Calculated properties

PBE+D3(BJ) run on HfZrS4 (P-3m1), Nb substituting for Zr, 1 in 9 finished: calculated widest gap near the Fermi level = 0.467 eV, calculated gap between filled and empty levels = 0.000 eV
GGA-PBEsol run on monoclinic GaAl2In3N6 (Cm), (010) face, 14.9-Å-thick slab finished: electron affinity = 4.46 eV
AM05 run on ilmenite cadmium metastannate (R-3), (11-20) face, 5.5-Å-thick slab finished: electron affinity = 5.17 eV
MACE-MPA-0 (machine-learned potential) run on orthorhombic In4PAs2Sb (Pmm2), neutral In monovacancy (V_In) (next to 2 As and 2 P), 32-site supercell, all Δμ = 0 relative to the elemental phases finished: formation energy = 2.15 eV
GGA-PBE run on monoclinic scandium tantalate (C2/m), (001) face, 13.0-Å-thick slab finished: electron affinity = 3.13 eV
MACE-MPA-0 (machine-learned potential) run on Ba3Zn3P2TeO14 (P321) finished: volume = 15.0 Å³ per atom; vs experiment: volume 14.28 Å³/atom (293 K, diffraction)
RPBE run on trigonal CSi3 (P3m1), neutral C monovacancy (V_C), 36-atom cell, C-rich growth conditions (remark: doubtful: it includes the strain energy of another functional's geometry) finished: formation energy = -2.07 eV
GGA-PBE run on aurostibite (gold diantimonide), (001) face, 10.0-Å-thick slab finished: density of states within about 0.2 eV of the Fermi level = 0.355 states/eV per atom